{"compound": "La3Li4LuO4", "space_group": "I4mm, #107", "system": "constrained to the La3LuAg4O4 lattice", "method": "r2SCAN+D3(BJ)", "computed energy band gap [eV]": 0.00}
{"compound": "Na4SeS", "space_group": "P4/mmm", "method": "AM05", "atomic volume [Å^3/atom]": 25.2}
{"compound": "GaKS2", "space_group": "C2/c, #15", "method": "DFT (r2SCAN)", "highest zone-center phonon frequency of the computed cell [cm-1]": 391.0}
{"compound": "Heusler GdInPd2", "system": "(001)-plane biaxial strain: +2%, cell clamped out of plane", "method": "DFT (r2SCAN)", "net spin moment [μB per atom]": 1.83}
{"compound": "OSb2Yb4", "space_group": "I4/mmm, #139", "method": "optB86b-vdW+U", "remark": "4f levels left out", "computed Eg (direct) [eV]": 0.777}
{"compound": "GaPt2SbZr2", "space_group": "I-42d, #122", "method": "TM", "directional harmonic mean hole mass ⟨1/mh*⟩⁻¹ [mₑ]": 0.571}
{"compound": "CuLaSr2", "space_group": "P4mm, #99", "method": "DFT-PBEsol", "product of resistivity and electron mean free path in the ab plane [10⁻¹⁶ Ω m²]": 18.59, "ρλ along the c-axis [10⁻¹⁶ Ω m²]": 22.71, "Voigt-Reuss-Hill Poisson ratio ν_VRH": 0.262, "vL (polycrystal) [km s⁻¹]": 2.950, "polycrystalline transverse sound velocity [km s⁻¹]": 1.675, "ΘD (elastic) [K]": 169.6}
{"compound": "Co4Ga3Ge", "space_group": "P4/mmm, #123", "system": "uniaxial [110] strain of -0.5%", "method": "HSE12s", "computed energy band gap [eV]": 0.00}
{"compound": "CdMgS2Se2Zn2", "space_group": "C2, #5", "method": "DFT-PBEsol", "computed energy band gap [eV]": 1.61}
{"compound": "OPb", "space_group": "I4/m, #87", "lab value": "OPb (P4/nmm): volume = 19.83 Å³/atom (295 K, diffraction)", "method": "mBEEF", "atomic volume [Å^3/atom]": 25.0}
{"compound": "Cd2S3SeSn2", "space_group": "R3m, #160", "method": "DFT (r2SCAN)", "second-order elastic constant C33 [GPa]": 95.35, "second-order elastic constant C44 [GPa]": 32.04, "Voigt-Reuss-Hill Poisson ratio ν_VRH": 0.314, "vL (polycrystal) [km s⁻¹]": 4.258, "polycrystalline transverse sound velocity [km s⁻¹]": 2.216, "ΘD (elastic) [K]": 259.4}
{"compound": "Bi2O6PdSr", "space_group": "R3, #146", "method": "SevenNet-l3i5 (machine-learned potential)", "remark": "doubtful: the cell is unstable against strain in DFT", "bulk modulus B0 [GPa]": 100}
{"compound": "CuKNa4O2Se", "space_group": "P4/mmm, #123", "method": "N12", "computed Eg (direct) [eV]": 1.766}
{"compound": "Cl5Fr2NbSe", "space_group": "I4mm, #107", "system": "uniaxial [001] strain of -1.5%", "method": "DFT (r2SCAN)", "strain averaged over the two transverse directions [%]": 0.498}
{"compound": "BP2Sb", "space_group": "P3m1, #156", "method": "DFT-PBEsol", "density of states within about 0.2 eV of the Fermi energy [states/eV per atom]": 0.327}
{"compound": "Ge2Mg2P3Sb", "space_group": "C2, #5", "method": "SCAN", "remark": "doubtful: it includes the strain energy of another functional's geometry", "formation energy per atom [eV/atom]": -0.29}
{"compound": "Ga2SSe2", "space_group": "Imm2", "method": "hybrid DFT (HSE06)", "CBM effective mass [mₑ]": 0.20}
{"compound": "Al3CuP2Se2", "space_group": "P-4m2, #115", "method": "DFT (r2SCAN)", "formation energy per atom [eV/atom]": -0.74}
{"compound": "LiTaRuSn", "space_group": "F-43m", "method": "PET-MAD-S 1.6+D3(BJ) (machine-learned potential)", "G_VRH [GPa]": 70.54, "E_VRH [GPa]": 187.6, "second-order elastic constant C11 [GPa]": 248.3, "second-order elastic constant C12 [GPa]": 151.4, "second-order elastic constant C44 [GPa]": 90.76, "Voigt-Reuss-Hill Poisson ratio ν_VRH": 0.330}
{"compound": "Ge2PdTa", "space_group": "P4/nmm, #129", "method": "r2SCAN+SOC", "density of states within about 0.2 eV of the Fermi energy [states/eV per atom]": 0.494}
{"compound": "BrI4Na5", "space_group": "I4/mmm, #139", "method": "DFT-PBEsol", "ε(0)": 8.5}
{"compound": "LaBiO2Se", "space_group": "P21/m", "system": "-1.5% uniaxial strain along [001]", "method": "MACE-MPA-0 (machine-learned potential)", "atomic volume [Å^3/atom]": 21.3}
{"compound": "AgBr5Ca2", "space_group": "C2/c, #15", "method": "DFT-PBEsol", "formation energy per atom [eV/atom]": -1.71}
{"compound": "AuS3SrY", "space_group": "Cmcm, #63", "method": "r2SCAN+SOC", "formation energy per atom [eV/atom]": -1.81}